Computed values

compound  space group  case  functional  remark  result  experiment
PtSr  P63/mmc  (10-12) surface  DFT (PBE)  -  electron work function 2.89 eV  -
crystal of Cu2O with potassium doping of 10^20.2 per cm³, thermally annealed at 400 °C following 950 °C growth at anion share 1 under hydrogen at 10^−1 bar  -  -  Ours   (r2SCAN)  hydrogen from H2 or its compound with the anion, whichever gives it the lower chemical potential  acceptor binding energy 0.145 eV  -
AuPt2Rh2  I4/mmm  -  r2SCAN meta-GGA  -  D_calc 17.45 g/cc; ΔE vs. competing phases 34 meV/atom; cohesive energy of the solid 5.10 eV/atom; DOS at the Fermi level 1.01 per eV per atom  -
HfO2: monoclinic HfO2 with 1 Si added, and 1 Hf and 2 O removed, in charge state +2, structure a23e24  -  -  r2SCAN meta-GGA  -  energy change from the start -0.20 eV  -
Ge2H3La2Ti2  I4/mmm  (001) surface, alternative termination  r2SCAN+rVV10  -  surface formation energy 1.62 J/m²  -
Bi2LaPd  P4/nmm  (001) surface  learned potential, on a structure that it relaxed and DFT didn't  -  E_ads(C) (MLIP relaxation and energy) 3.89 eV; adsorption energy E_ads of CH3 (structure optimized and energy computed with a machine-learning interatomic potential) 0.83 eV; difference in adsorption energies (C minus CH3) from geometry optimisation with a machine-learned force field 3.05 eV  -
Mg2S4Si  Fd-3m  -  r2SCAN meta-GGA  -  cell volume per atom 18.8 Å³/atom  -
rock-salt LaO  Fm-3m  -  r2SCAN meta-GGA  -  cell volume per atom 17.1 Å³/atom  -
Ba2AuAl  P21/m  (101) surface  r2SCAN meta-GGA  -  electron work function 2.38 eV  -
Br5InSeTi  P2  -  r2SCAN+rVV10  -  cell volume per atom 28.9 Å³/atom  -
FO5TaU  P-1  -  r2SCAN meta-GGA  -  calculated energy band gap 2.30 eV  -
Eu2TiO4  I4/mmm  -  r2SCAN, with faces that a learned potential relaxed and DFT didn't  -  E_f (5 nm NP, from slabs relaxed by MLIP, not DFT) -3.241 eV/atom  -
BaF7NaNi  P-1  spin polarization neglected  r2SCAN+U  -  cell volume per atom 16.4 Å³/atom  -
Li2O4S  I-42d  -  r2SCAN meta-GGA  -  cell volume per atom 10.5 Å³/atom  Li2O4S (P21/c): volume 11.70 Å³/atom (diffraction)
BaAlGeH  P3m1  (01-11) surface  r2SCAN+rVV10  may be polar  surface formation energy 1.00 J/m²  -
C2Sn2Zr3  P-3m1  compare: mixture  DFT-LDA  -  volume V calculated within the local density approximation (LDA) 17.08 Å³/atom; LDA-calculated formation enthalpy ΔHf at 0 K -0.775 eV/atom  -